Simulation summary

We ran LAK on CaCu2Si2 in I4/mmm and found that its density of electronic states g(E) within roughly 0.2 eV on either side of the Fermi level is 0.295 states/eV per atom.
We ran GGA-PBE on rock-salt lead(II) telluride in #225 (+1% [001] uniaxial strain) and found that its lowest optical-branch frequency at the BZ center (negative for an imaginary mode) is 15.13 cm⁻¹.
When AlBP₂ in #156 is calculated with DFT-LDA (remark: without LO-TO splitting), the highest Γ-point phonon frequency is 709 cm⁻¹.
When Ge₂ScGaTe₅ in #156 is calculated with rev-vdW-DF2, the mass per unit volume is 5.897 g cm⁻³, the mean nearest-neighbour (NN) spacing is 2.836 Å, the length of lattice vector a is 4.105 Å, the unit cell dimension c is 17.33 Å and the mean bond length between the Sc site and its 6 nearest neighbours is 2.919 Å.
We ran MACE-MPA-0 (machine-learned potential) on WSiC₂ in #156 and found that its mean atomic volume is 11.4 Å³/atom.
We ran GFN1-xTB (tight binding) on ordered Sn₀.₅Ge₀.₅ in #216 (pressure: 1.5 GPa) and found that its mean atomic volume is 27.7 Å³/atom.
When brannerite-type zinc metavanadate (pressure: 4 GPa) is calculated with r2SCAN meta-GGA, the maximum distance from O to its first-shell neighbors is 1.834 Å and the ΔV/V_0 is -3.904 %.
We ran PET-MAD-S 1.6 (machine-learned potential) on Ta2NbN3 in P-6 (+2% biaxial strain in the (10-10) plane, other dimensions held) and found that its ΔE vs. the undeformed cell is 17.53 meV atom⁻¹ and its mean biaxial stress (tension positive) is 11.98 GPa.
When a sheet of MoSeTe is calculated with r2SCAN meta-GGA, the lowest optical-branch frequency at the BZ center (negative for an imaginary mode) is 137.4 cm⁻¹.
When a sheet of zirconium(IV) sulfide is calculated with DFT-LDA, the electron affinity χ is 5.53 eV.
When La3YO6 in P3m1 (-1% uniaxial strain along [1-100]) is calculated with MACE-MPA-0 (machine-learned potential), the ΔE vs. the undeformed cell is 0.084 meV atom⁻¹ and the tension-positive uniaxial stress is -0.211 GPa.
When MnGe₃S₂Se₂ in #44 (-3% isotropic strain within the (001) plane) is calculated with DFT-LDA, the net magnetic moment μ is 0.62 μ_B/atom.
We ran PBE+U on Fe₅PO₈ in #5 and found that its length of lattice vector a is 10.18 Å, its cell length b is 5.908 Å, its unit cell dimension c is 6.079 Å and its β (conventional cell) is 123.8 °.
We ran GGA-PBE on hcp rhodium metal and found that its mass per unit volume is 12.12 g cm⁻³, its mean nearest-neighbour (NN) spacing is 2.699 Å, its length of lattice vector a is 2.725 Å, its unit cell dimension c is 4.386 Å and its mean bond length between the Rh site and its 12 nearest neighbours is 2.712 Å. Experiment gives Rh (Fm-3m) a density of 12.44 g/cm³ (298 K).
When MoTiSe₂Te₂ in #6 (pressure: 1 GPa) is calculated with PBE+D3(BJ), the mean atomic volume is 21.9 Å³/atom.
When Au₃AgSe₂ in #166 is calculated with GGA-PBE, the lowest optical-branch frequency at the BZ center (negative for an imaginary mode) is 42.14 cm⁻¹.
We ran PET-OMat-S+D3(BJ) (machine-learned potential) on Al₄Te₂SeS in #156 and found that its mean atomic volume is 26.6 Å³/atom.
We ran GGA-PBE on rock-salt zinc sulphide and found that its mass per unit volume is 4.867 g cm⁻³, its mean nearest-neighbour (NN) spacing is 2.552 Å, its length of lattice vector a is 5.104 Å and its minimum distance from Zn to any other atom is 2.552 Å. In experiments on ZnS (hexagonal, P63mc), the density is 4.09 g/cm³.
We ran PET-OMAD-S (machine-learned potential) on Nb₃ZrSi₄ in #25 and found that its mean atomic volume is 16.2 Å³/atom.
When Ta3NbCN3 in Cm is calculated with DFT-LDA (remark: doubtful: it includes the strain energy of another functional's geometry), the ΔE_f is -0.80 eV per atom.
We ran r2SCAN meta-GGA on ordered Zr₀.₁₂₅Hf₀.₈₇₅Si in #47 and found that its mean atomic volume is 17.6 Å³/atom.
When a sheet of InS is calculated with GGA-PBEsol, the E_vac − E_VBM is 6.40 eV.
When Cu₂LaGe₂ in #139 is calculated with r2SCAN meta-GGA, the ΔE_f is -0.61 eV per atom.
When AlCsSiO₄ in #33 (shear strain of +3.6% between the [010] and [001] directions) is calculated with MACE-MPA-0 (machine-learned potential), the ΔE vs. the undeformed cell is 3.315 meV atom⁻¹ and the shearing stress is 1.723 GPa.
We ran PBE0 on WZ indium(III) arsenide and found that its computed minimum direct energy gap is 0.771 eV. Experimentally, InAs (wurtzite, P63mc) has a band gap of 0.48 eV (nanostructure, 10 K, polarized photocurrent spectroscopy).
When Zn5S3Te2 in R3m is calculated with PET-MAD-S 1.6 (machine-learned potential), the ΔE_f is -0.78 eV per atom.
We ran GW (G0W0 from PBEsol) on ordered W₀.₅Mo₀.₅Se₂ in #187 (-1.5% isotropic strain within the (0001) plane) and found that its computed bandgap is 1.19 eV. In experiments on W0.5Mo0.5Se2 (monolayer, P63/mmc), the optical gap is 1.65 eV (monolayer, 12 K, photoluminescence).
When TiPbCu₂Se₄ in #82 is calculated with PET-OMat-S+D3(BJ) (machine-learned potential), the lowest optical-branch frequency at the BZ center (negative for an imaginary mode) is 28.07 cm⁻¹.
When chalcopyrite copper gallium selenide in #122 (+1% isotropic strain within the (001) plane) is calculated with GGA-PBE, the ΔE vs. the undeformed cell is 1.061 meV atom⁻¹ and the mean biaxial stress (tension positive) is 0.750 GPa.
We ran MACE-MPA-0 (machine-learned potential) on NiCo₂Fe₃ in #164 and found that its bulk modulus B is 191 GPa.
When ordered Ge₀.₂₅Si₀.₇₅ in #156 is calculated with GGA-PBEsol, the length of lattice vector a is 3.871 Å, the unit cell dimension c is 6.393 Å, the mass per unit volume is 3.139 g cm⁻³, the mean nearest-neighbour (NN) spacing is 2.371 Å, the minimum first-shell coordination distance d_min of Si is 2.365 Å and the maximum distance from Si to its first-shell neighbors is 2.418 Å.
When In2CdMnCl6 in R3 is calculated with GGA-PBEsol, the ΔE_f is -0.95 eV per atom.